In the lab, Al0.25In0.75P (alloy, P63mc) shows a band gap of 2.05 eV (nanostructure, 300 K, cathodoluminescence).
Task: estimate the HSE06@PBE result for ordered Al₀.₂₅In₀.₇₅P (P4̄3m).
Answer: calculated band gap 1.74 eV

Q: What does HSE06 give for a (100) slab of InGaAlAs₃ (Imm2) (6.2 Å thick)?
A: The calculated band gap is 0.86 eV.

Q: What does HSE06@PBE give for Ba2SnO4 (I4/mmm)?
A: The calculated band gap is 3.97 eV.

In the lab, NbSe2 (P63/mmc) shows a band gap of 0 eV (a metal, no gap).
Q: What does optB88-vdW give for NbSe₂ (P6₃/mmc)?
A: The calculated band gap is 0.00 eV.

Task: estimate the HSE06@PBE result for a freestanding sheet of ordered In₀.₅Ga₀.₅S₀.₅Se₀.₅ (P3m1) (1 monolayer).
Answer: calculated band gap 2.17 eV

Q: What does r²SCAN give for a (110) slab of MnFePtCo (P4mm) (8.2 Å thick)?
A: The calculated band gap is 0.00 eV.

Task: estimate the PBE result for a freestanding sheet of TaS₂.
Answer: calculated band gap 0.00 eV

Measurements on bulk LaOBiS2 (layered BiS2-type, P4/nmm) find a band gap of 1.1 eV (ceramic, 300 K, ultraviolet photoemission).
Task: estimate the HSE06@PBE result for a sheet of LaOBiS2 (P4/nmm) (1 layer).
Answer: calculated band gap 1.28 eV

Task: estimate the HSEsol result for a (110) slab of K₄PtNiH₄ (P4/mmm) (11.4 Å thick) (remark: doubtful: the step to a band edge, which was taken from another method's bands, may not hold here).
Answer: calculated band gap 0.94 eV

Task: estimate the PBEsol result for a (110) slab of InGa₂As₃ (Cmc2₁) (12.0 Å thick).
Answer: calculated band gap 0.92 eV

Task: estimate the LDA result for a (100) slab of YCuCoP₂ (I4̄m2) (5.8 Å thick).
Answer: calculated band gap 0.00 eV

Q: What does GLLB-SC give for the (11-20) surface of ZnSiN2 (R3m) (9.2 Å film)?
A: The calculated band gap is 2.74 eV.